How well do first-principles methods describe CsAgUS3 (Cmcm)?

### Volume
| source | value | notes |
|---|---|---|
| expt. | 27.21 Å³/atom | 153 K, diffraction |
| r2SCAN+rVV10 | 27.23 Å³/atom | calculated |
| PET-OMat-S (machine-learned potential) | 28.38 Å³/atom | calculated |
| PBEsol | 26.29 Å³/atom | calculated |